FeAl5 (P-62m, hexagonal), spin polarization neglected by rMS-RPBEl -> volume 14 Å3/atom
RuGa2 (Fddd), -0.5% biaxial strain in the (001) plane by MS1 -> volume 14 Å3/atom
CdHgZn2Te4 (Pm, monoclinic), ε_biax = +2.4% in the (001) plane by DFT (PBEsol) -> volume 32 Å3/atom
C6H6In2I2Se4 (P-1, triclinic), at 1 GPa by HSE06+D3 -> volume 19 Å3/atom
FeTi2S4 (F-43m), +3% biaxial strain in the (111) plane by DFT (PBEsol) -> volume 18 Å3/atom
Y4CNS2 (P2/m, monoclinic), ε_biax = +0.8% in the (001) plane by PET-MAD-S 1.6 (machine-learned potential) -> volume 19 Å3/atom
SnSSe (P6_3mc, hexagonal) by rev-vdW-DF2 -> volume 25 Å3/atom
Hf2Nb2C3 (C2/m) by PET-MAD-S 1.6 (machine-learned potential) -> volume 13 Å3/atom
C20H18 (C2, monoclinic), at 4.5 GPa by rVV10 -> volume 7 Å3/atom; vs measured: C20H18 (C2) at ambient pressure: volume 9.16 Å³/atom (130 K, diffraction)
Pu3Al (P4mm, tetragonal), ε_biax = +1.2% in the (001) plane by DFT (PBEsol) -> volume 20 Å3/atom
La2FeRu2Ni (C2/m, monoclinic) by MACE-MPA-0 (machine-learned potential) -> volume 18 Å3/atom
TaPd2Cu (I4/mmm, tetragonal) by SCAN+rVV10 -> volume 14 Å3/atom
Ru3Ni3Ge2Si2 (Cm, monoclinic), ε_biax = -1% in the (010) plane by hybrid DFT (HSE06) -> volume 13 Å3/atom
Hf3TiN2 (Amm2, orthorhombic), ε_biax = +1% in the (001) plane by PET-OMAD-S (machine-learned potential) -> volume 15 Å3/atom
SrAl2ZrO6 (R32) by LAK -> volume 10 Å3/atom
AlB2-type titanium diboride (P6/mmm, hexagonal) by TM -> volume 8 Å3/atom; vs measured: volume 8.59 Å³/atom (diffraction)
Ga7AlTe2Se6 (P3m1), at 6 GPa by PET-MAD-S 1.6+D3(BJ) (machine-learned potential) -> volume 23 Å3/atom
Ra2SrAl2As4 (C2/m, monoclinic) by DFT (r2SCAN) -> volume 30 Å3/atom
Pb4HgSe2Te3 (I4mm, tetragonal) by PET-OMat-S (machine-learned potential) -> volume 33 Å3/atom
YFe2NiGa4 (R-3m, rhombohedral) by SevenNet-l3i5 (machine-learned potential) -> volume 15 Å3/atom
Sc5Au3 (P4/mmm, tetragonal) by hybrid DFT (HSE06) -> volume 21 Å3/atom
C10H4Cl5NO2S (P-1, triclinic), under uniaxial strain of -3% in the [001] direction by r2SCAN+D3(BJ) -> volume 15 Å3/atom; vs measured: unstrained C10H4Cl5NO2S (P-1): volume 15.86 Å³/atom (294 K, diffraction)
CsRb2Au3Sb2 (R-3m) by PET-OMat-S (machine-learned potential) -> volume 36 Å3/atom
Sn2SiC (R3m) by DFT (r2SCAN) -> volume 20 Å3/atom
BaGe4O9 (P321), -1.6% biaxial strain in the (11-20) plane by DFT (r2SCAN) -> volume 13 Å3/atom; vs measured: unstrained BaGe4O9 (P3): volume 13.17 Å³/atom (diffraction)
CrTiNbN3 (P3m1, trigonal), ε_biax = +1.5% in the (10-10) plane by SevenNet-0 (machine-learned potential) -> volume 10 Å3/atom
FePtAl2 (P4/mmm) by DFT (LDA) -> volume 12 Å3/atom
Sc5Zn4Al (P4/mmm, tetragonal) by hybrid DFT (HSE06) -> volume 19 Å3/atom
RuIr (P-3m1), -3% biaxial strain in the (0001) plane by MACE-MPA-0 (machine-learned potential) -> volume 14 Å3/atom
Mg2CuScS4 (Amm2, orthorhombic) by DFT (r2SCAN) -> volume 22 Å3/atom
ScNbO4 (P-4m2) by DFT (PBEsol) -> volume 10 Å3/atom
PdCo2Ge2 (P4/mbm) by DFT (PBEsol) -> volume 13 Å3/atom